At the MVS level, CdTe in P42/mnm (+2.25% shear strain between [001] and [110]) shows an electron effective mass of 0.18 m_e. Measurements on unstrained CdTe (F-43m) find an electron mass of 0.096 m_e.
At the rVV10 level, C2N2O6S2 in C2/c (at 1.5 GPa) (remark: doubtful) shows a hole mass (harmonic mean over directions) of 6.482 m_e.
According to r²SCAN, the Mn-Fe-Zn compound MnFe$_{2}$Zn$_{3}$ in Cmmm, orthorhombic has a magnetic moment of 1.35 μB/atom.
At the AM05 level, La$_{4}$As$_{2}$SbBi in P2/m, monoclinic shows a density of states within about 0.2 eV of the Fermi level of 0.150 states/eV per atom.